Simulation summary

- monoclinic Bi2 Fe1 O6 Ru1 (Cm, No. 8): MACE-MPA-0 (machine-learned potential) (remark: without LO-TO splitting) maximum zone-center phonon frequency (no LO-TO splitting) 549 cm-1
- monoclinic Ba1 F6 Ti1 (P2/m, No. 10): PET-MAD-S 1.6 (machine-learned potential) (remark: without LO-TO splitting) maximum zone-center phonon frequency (no LO-TO splitting) 544 cm-1
- trigonal Hg2 S2 Se1 Zn1 (P3m1, No. 156): DFT (PBE) (remark: without LO-TO splitting) maximum zone-center phonon frequency (no LO-TO splitting) 272 cm-1
- trigonal As1 Cd1 I1 Zn1 (P3m1, No. 156): PET-MAD-S 1.6+D3(BJ) (machine-learned potential) (remark: without LO-TO splitting) maximum zone-center phonon frequency (no LO-TO splitting) 256 cm-1
- hexagonal Cu1 Ti1 (P-6m2, No. 187), -0.8% biaxial strain in the (0001) plane: DFT (PBEsol) (remark: without LO-TO splitting) maximum zone-center phonon frequency (no LO-TO splitting) 254 cm-1
- A15 Ti3Ir (Pm-3n), -2.4% uniaxial strain along [111]: r2SCAN meta-GGA (remark: without LO-TO splitting) maximum zone-center phonon frequency (no LO-TO splitting) 328 cm-1
- marcasite-type OsP2: DFT (PBE) (remark: without LO-TO splitting) maximum zone-center phonon frequency (no LO-TO splitting) 524 cm-1
- ferroelectric LiNbO3, at 1.5 GPa: DFT (PBEsol) (remark: without LO-TO splitting) maximum zone-center phonon frequency (no LO-TO splitting) 881 cm-1 [measured: LiNbO3 (R-3) at ambient pressure: highest zone-centre phonon 738 cm⁻¹ (powder, Raman scattering)]
- 2H-ZnS: optB88-vdW (remark: without LO-TO splitting) maximum zone-center phonon frequency (no LO-TO splitting) 331 cm-1 [measured: ZnS (F-43m): highest zone-centre phonon 278 cm⁻¹ (at 16 K, by Raman scattering)]
- tetragonal Re2 Zn1 (I4/mmm, No. 139), on the lattice of Re2Al: DFT (PBEsol) (remark: without LO-TO splitting) maximum zone-center phonon frequency (no LO-TO splitting) 226 cm-1
- YAu2Tl (Fm-3m), at 1.5 GPa: PET-OMat-S (machine-learned potential) (remark: without LO-TO splitting) maximum zone-center phonon frequency (no LO-TO splitting) 103 cm-1
- monoclinic Fe3 La2 Ru3 Si4 (P2/m, No. 10): DFT (PBEsol) (remark: without LO-TO splitting) maximum zone-center phonon frequency (no LO-TO splitting) 450 cm-1
- monoclinic ordered Ge0.75Si0.25 (C2/m, No. 12), +1% uniaxial strain along [001]: GFN1-xTB (tight binding) (remark: without LO-TO splitting) maximum zone-center phonon frequency (no LO-TO splitting) 417 cm-1
- orthorhombic Ge1 In1 Pd2 (C222, No. 21): SevenNet-l3i5 (machine-learned potential) (remark: without LO-TO splitting) maximum zone-center phonon frequency (no LO-TO splitting) 195 cm-1
- Fe3GaO6 (R3): MACE-MPA-0 (machine-learned potential) (remark: without LO-TO splitting) maximum zone-center phonon frequency (no LO-TO splitting) 543 cm-1
- trigonal As2 Au2 In1 P1 (P3m1, No. 156): PET-OMat-S (machine-learned potential) (remark: without LO-TO splitting) maximum zone-center phonon frequency (no LO-TO splitting) 267 cm-1
- trigonal Al3 As2 P1 (P3m1, No. 156): GFN1-xTB (tight binding) (remark: without LO-TO splitting) maximum zone-center phonon frequency (no LO-TO splitting) 408 cm-1
- rhombohedral ordered ZnSe0.5Te0.5 (R3m, No. 160): DFT (PBE) (remark: without LO-TO splitting) maximum zone-center phonon frequency (no LO-TO splitting) 204 cm-1
- FeCuMn4O8 (F-43m): CHGNet 0.3.0 (machine-learned potential) (remark: not the ground state; without LO-TO splitting) maximum zone-center phonon frequency (no LO-TO splitting) 487 cm-1
- Hf3Zr2N5 (C2/m): SevenNet-0 (machine-learned potential) (remark: without LO-TO splitting) maximum zone-center phonon frequency (no LO-TO splitting) 410 cm-1
- orthorhombic As1 Ga2 P2 Sb1 (Imm2, No. 44): DFT (PBEsol) (remark: without LO-TO splitting) maximum zone-center phonon frequency (no LO-TO splitting) 375 cm-1
- WMoTe4 (Cm): PBE+D3(BJ) (remark: without LO-TO splitting) maximum zone-center phonon frequency (no LO-TO splitting) 277 cm-1
- Sc2InAlN4 (C2/m), +0.8% uniaxial strain along [100]: DFT (PBE) (remark: without LO-TO splitting) maximum zone-center phonon frequency (no LO-TO splitting) 633 cm-1
- cubic C3 Ge1 Ta4 (P-43m, No. 215): PET-MAD-S 1.6 (machine-learned potential) (remark: without LO-TO splitting) maximum zone-center phonon frequency (no LO-TO splitting) 699 cm-1
- rhombohedral ordered Mg0.2Zn0.8S (R3m, No. 160): PET-OMat-S (machine-learned potential) (remark: without LO-TO splitting) maximum zone-center phonon frequency (no LO-TO splitting) 386 cm-1
- rhombohedral ordered Sn0.125Ge0.125Si0.75 (R3m, No. 160), +2.4% biaxial strain in the (0001) plane: SevenNet-0 (machine-learned potential) (remark: without LO-TO splitting) maximum zone-center phonon frequency (no LO-TO splitting) 401 cm-1
- Ti2Ag (I4/mmm): CHGNet 0.3.0 (machine-learned potential) (remark: doubtful: it relaxed to a cell whose proportions differ from the given one's by over 8%; without LO-TO splitting) maximum zone-center phonon frequency (no LO-TO splitting) 202 cm-1
- tetragonal Ba3 Hf1 O9 Ti2 (P4mm, No. 99): MACE-MPA-0 (machine-learned potential) (remark: without LO-TO splitting) maximum zone-center phonon frequency (no LO-TO splitting) 744 cm-1
- TiO2 (P3221), on the lattice of SnO2: DFT (PBE) (remark: without LO-TO splitting) maximum zone-center phonon frequency (no LO-TO splitting) 941 cm-1 [measured: unstrained TiO2 (rutile, P42/mnm): highest zone-centre phonon 826 cm⁻¹ (B2g, highest Raman-active mode)]
- CdI2-type HfSe2, +1.5% biaxial strain in the (0001) plane: PBE+D3(BJ) (remark: without LO-TO splitting) maximum zone-center phonon frequency (no LO-TO splitting) 213 cm-1
- α-Mg3Sb2: PW91 (remark: without LO-TO splitting) maximum zone-center phonon frequency (no LO-TO splitting) 242 cm-1
- orthorhombic ordered Ge0.25Si0.75 (Pmn21, No. 31), +0.75% biaxial strain in the (001) plane: GFN1-xTB (tight binding) (remark: without LO-TO splitting) maximum zone-center phonon frequency (no LO-TO splitting) 434 cm-1 [measured: Ge0.25Si0.75 (diamond-type random alloy, Fd-3m): highest zone-centre phonon 502 cm⁻¹ (film, 300 K, Raman scattering)]